DFT results

crystal  symmetry  system  theory  remark  result  lab value
1T-SnSe$_{2}$  P$\bar{3}$m1, trigonal  two-dimensional structure, 2 layers  HSE03  -  E$_{vac}$ − E$_{VBM}$ 6.34 eV  -
monoclinic WMoTe$_{4}$  C2/m, monoclinic  two-dimensional structure, 2 layers  DFT (LDA)  -  EA 4.02 eV  -
(11$\bar{2}$0)-oriented rhombohedral InGaP$_{2}$ surface  R$\bar{3}$m, rhombohedral  7.6 Å film  DFT (LDA)  -  WF 5.11 eV  -
PtNiGe2  Pmn21  (100) surface, 3.6 Å film  WC  -  WF 4.91 eV  -
(010)-oriented monoclinic CuGaSeTe surface  Cc, monoclinic  8.3 Å film  DFT (PBE)  -  average nearest-neighbor distance 2.451 Å; film thickness (nucleus to nucleus) 6.864 Å; closest atom–atom distance 2.356 Å  -
β-Ge3N4  P63/m  Al substituting for Ge, 1 in 12  PBE+D3(BJ)  doubtful: the moment doesn't fit the electron count, so bands are partly filled on this k-mesh  net μ$_{spin}$ per cell 0.601 μB; maximum site-projected spin moment 0.255 μB  -
(001)-oriented monoclinic ZrS$_{2}$ surface  P2$_{1}$/c, monoclinic  15.6 Å film  HSE06@PBE  -  E$_{vac}$ − E$_{VBM}$ 5.92 eV  ZrS2 (P-3m1): ionisation energy = 6.9 eV (single crystal, (001) face, photoemission threshold)
tetragonal KLaFeTaO$_{6}$  P4mm, tetragonal  -  WC  not the ground state  density of states N(E) averaged over approximately E$_{F}$ ± 0.4 eV 0.274 states/eV per atom; spin polarization ratio near the Fermi energy -41.08 %; maximum site-projected spin moment 3.216 μB  -
monoclinic W$_{4}$Se$_{5}$Te$_{3}$  Pm, monoclinic  neutral tungsten antisite on the selenium site (W$_\text{Se}$) (site 2 of 5), 24-atom cell  DFT (PBE)  -  calculated occupied-unoccupied gap 0.000 eV  -
alpha-cristobalite-like CO$_{2}$  -  neutral oxygen-site vacancy (V$_\text{O}$), 24-atom cell  DFT (PBE)  -  average outward relaxation of the first-neighbor shell around the defect -0.104 Å; maximum host-atom displacement 0.214 Å  -
(001)-oriented rock-salt MgSe surface  -  5.4 Å film  SCAN  doubtful: it includes the strain energy of another functional's geometry  surface formation energy 0.35 J m-2  -
pyrite CuS$_{2}$  -  -  SevenNet-l3i5 (machine-learned potential)  -  V/N 16.3 A^3/atom  volume = 16.17 Å³/atom (diffraction)